Simulation summary

With PBE, we obtain for Hf6Ni16Sn6Ge (Fm-3m, cubic) an average volume per atom of 15.0 Å^3/atom.
Calculations on ordered Al0.5In0.5CuO2 (P-3m1, trigonal) ((0001) biaxial strain, ε = -2.4%) with PBEsol (remark: without LO-TO splitting) yield a top zone-centre optical mode of 759 1/cm.
With PET-OMat-S (machine-learned potential), we obtain for rock-salt PbS (+1% (001) biaxial strain, out-of-plane dimension fixed) (remark: without LO-TO splitting) a top zone-centre optical mode of 38 1/cm. Experimentally, unstrained PbS (Fm-3m) has a highest zone-centre phonon of 65 cm⁻¹ (at 300 K).
Calculations on ordered Hf1.5Ti0.5AlC (P3m1, trigonal) with LAK yield a N(E) within ~0.2 eV of EF of 0.291 states/eV per atom.
With PBEsol, we obtain for Ta2GaC MAX phase (P6_3/mmc, hexagonal) a formation energy per atom of -0.60 eV/atom.
Calculations on ZrSiO4 (R-3m, rhombohedral) with SevenNet-0+D3(BJ) (machine-learned potential) yield a formation energy per atom of -2.77 eV/atom. In the lab, ZrSiO4 (zircon, I41/amd) shows a formation enthalpy of -2023.8 kJ/mol, or -3.4959 eV/atom (298 K).
Calculations on Zr2RuNb2N5 (R3m, rhombohedral) with PET-OMAD-S (machine-learned potential) yield an elastic stiffness constant C44 of 160.2 GPa.
With r2SCAN, we obtain for ordered BaZr0.5Ti0.5O3 (P4/mmm, tetragonal) (+2% [001] uniaxial strain) a total energy per atom referenced to zero strain of 4.073 meV atom⁻¹ and an axial stress under uniaxial loading (tensile positive) of 4.911 GPa.
Calculations on GeO2 (Ima2) with PBE+D3(BJ) yield a formation energy per atom of -1.46 eV/atom. As measured, GeO2 (amorphous) has a formation enthalpy of -1.855 eV/atom (298 K, glass).
With r2SCAN+rVV10, we obtain for MoSeTe (P-6m2) (+4.5% shear strain between [11-20] and [0001]) a min. optical phonon freq. at Γ (imag. as negative) of 19.76 1/cm.
Calculations on LiLaAg4Ge4 (P4mm, tetragonal) with PBEsol yield a N(E) within ~0.2 eV of EF of 0.435 states/eV per atom.
With SCAN, we obtain for B2 NiAl (Pm-3m) (at 12 GPa) an average volume per atom of 10.9 Å^3/atom. Experiment gives NiAl (Pm-3m) at ambient pressure a volume of 11.96 Å³/atom (diffraction).
Calculations on Hf4TiCN4 (R3m, rhombohedral) with MACE-MPA-0 (machine-learned potential) yield a min. optical phonon freq. at Γ (imag. as negative) of 70.60 1/cm.
With LDA, we obtain for ordered Hf0.5Zr0.5O2 (Pmmn, orthorhombic) (-0.5% [100] uniaxial strain) (remark: doubtful) an orientationally averaged effective hole mass (harmonic average) of 1.152 m₀.
With SevenNet-0 (machine-learned potential), we obtain for AlV3O6 (R3) (+1.2% uniaxial strain along [0001]) a total energy per atom referenced to zero strain of 0.716 meV atom⁻¹ and an axial stress under uniaxial loading (tensile positive) of 1.900 GPa.
Calculations on Ba2Zr7O16 (R-3) with PBEsol yield an orientationally averaged effective hole mass (harmonic average) of 2.598 m₀.
With PBEsol, we obtain for Ni6Ge2P (P-62m, hexagonal) (2 GPa) a N(E) within ~0.2 eV of EF of 0.223 states/eV per atom.
With HSE06@PBE, we obtain for Ga5AlPAs5 (P3m1, trigonal) (+0.5% [1-100] uniaxial strain) a calculated band gap Eg of 1.17 eV.
With Tersoff (force field), we obtain for ordered Si0.5Ge0.5 (Cm, monoclinic) (0.5 GPa) a min. optical phonon freq. at Γ (imag. as negative) of 142.9 1/cm.
With LDA, we obtain for CsPbBrCl2 perovskite (P4/mmm, tetragonal) an orientationally averaged effective hole mass (harmonic average) of 0.127 m₀.
With AM05, we obtain for AgCuNiSn (R3m, rhombohedral) (remark: doubtful: it includes the strain energy of another functional's geometry) a formation energy per atom of 0.00 eV/atom.
Calculations on SnSiO4 (P2) (+1.2% biaxial strain in the (100) plane) with MACE-MPA-0 (machine-learned potential) yield an average volume per atom of 15.1 Å^3/atom.
Calculations on Al2CS (R3m, rhombohedral) (+2% [11-20] uniaxial strain) with LDA (remark: without LO-TO splitting) yield a top zone-centre optical mode of 748 1/cm.
Calculations on Pt (Fm-3m) with PBEsol yield an incompressibility of 285 GPa. When Pt (Fm-3m) is measured, the bulk modulus is 278.3 GPa (298 K, isothermal).
Calculations on CrMoN2 (P-3m1, trigonal) (P-3m1 ordered phase, 25% dissimilar pairs) with SevenNet-l3i5 (machine-learned potential) (remark: doubtful: the cells may differ in a second way, such as a distortion that only some of them made, so their differences needn't come from the stated change) yield an average volume per atom of 9.5 Å^3/atom.
With rVV10, we obtain for alpha-SnS (Pnma, orthorhombic) an average volume per atom of 26.0 Å^3/atom. As measured, SnS (Pnma) has a volume of 24.31 Å³/atom (diffraction).
Calculations on Cd3HgSe4 (P-43m) with LDA yield a min. optical phonon freq. at Γ (imag. as negative) of 27.94 1/cm.
Calculations on zinc-blende InP with LDA yield a ne − no of 0.000.
Calculations on an isolated sheet of ordered W0.5Mo0.5S2 (-2% equibiaxial in-plane strain) with GFN1-xTB (tight binding) (remark: without LO-TO splitting) yield a top zone-centre optical mode of 445 1/cm.
With PBEsol, we obtain for LiTaRu2 (Fm-3m, cubic) a formation energy per atom of -0.12 eV/atom.
Calculations on SrZrPd2Bi2 (R3m) (+1% uniaxial strain along [1-100], other dimensions held) with PET-OMAD-S (machine-learned potential) yield a total energy per atom referenced to zero strain of 0.949 meV atom⁻¹ and an axial stress under uniaxial loading (tensile positive) of 1.194 GPa.
With LDA, we obtain for MnCoPt3Ni3 (P-4m2) a formation energy per atom of -0.08 eV/atom.